Calculated properties

zinc-blende InBi was studied in PET-OMat-S (machine-learned potential), where its total-energy difference E − E_P4/nmm equals 12.02 meV/atom.

ordered Cs0.5K0.5MgSb (No. 99) was studied in DFT (LDA), where its volume equals 32.4 Å^3/atom.

Ba4Li3AgAs4 (No. 44) was studied in hybrid DFT (HSE06), where its computed band gap equals 1.32 eV.

Lu2O3 (No. 164) (at 8 GPa) was studied in DFT (r2SCAN), where its low-frequency dielectric constant equals 16.5. Measurements on Lu2O3 (Ia-3) at ambient pressure find a static permittivity of 12.5 (polycrystal, 298 K).

Within hybrid DFT (HSE06), chalcopyrite MgSiN2 (I-42d) (+3% biaxial strain in the (001) plane, other dimensions held) is found to have a computed band gap of 4.74 eV. In experiments on unstrained MgSiN2 (wurtzite-type superstructure, orthorhombic, Pna21), the band gap is 5.6 eV (powder, X-ray absorption and emission spectroscopy).

InTe (No. 225) ((111) biaxial strain, ε∥ = +2.4%, ε⊥ = 0) was studied in DFT (r2SCAN), where its density of states N(E) averaged over approximately EF ± 0.2 eV equals 0.515 states/eV per atom, its average vF equals 8.856 10⁵ m/s, its strain energy per atom equals 10.54 meV/atom and its half-trace of the in-plane stress tensor (compression negative) equals 2.167 GPa.

MgSb2 (No. 33) was studied in HLE17 (remark: doubtful), where its directional harmonic mean hole mass ⟨1/mh*⟩⁻¹ equals 0.862 mₑ.

Within SOGGA, Cd2Hg4STe5 (P3m1) (+1.5% uniaxial strain along [1-100], other dimensions held) (remark: without LO-TO splitting) is found to have a highest phonon wavenumber at q = 0 (without LO–TO splitting) of 260 1/cm.

Within DFT-PBEsol, Sc2Te3 (No. 15) is found to have a density of states N(E) averaged over approximately EF ± 0.2 eV of 0.083 states/eV per atom, a polycrystalline shear modulus in the Voigt-Reuss-Hill approximation of 27.43 GPa, a VRH Young's modulus of 67.36 GPa, a polycrystalline Poisson's ratio ν (Hill average) of 0.228, an aggregate compressional wave velocity VP of 3.772 km s⁻¹ and an isotropic aggregate VS of 2.240 km s⁻¹.

Within DFT (r2SCAN), B3 BeSe (sheared by +3.38% between the [001] and [110] axes) is found to have an avg. NN distance rNN of 2.217 Å, a distance from selenium to the closest atom in its first coordination shell of 2.217 Å and a d_max from Se to its first coordination shell of 2.259 Å.

Within DFT-PBEsol, 2H-BaNiO3 (P63/mmc) is found to have a volume of 12.9 Å^3/atom. When it is measured, the volume is 13.20 Å³/atom (diffraction).

ferroelectric LiNbO3 (R3c) (+1% biaxial strain in the (0001) plane) was studied in hybrid DFT (HSE06), where its computed band gap equals 5.01 eV. As measured, unstrained LiNbO3 (R3c) has a band gap of 4.0 eV (approximate value).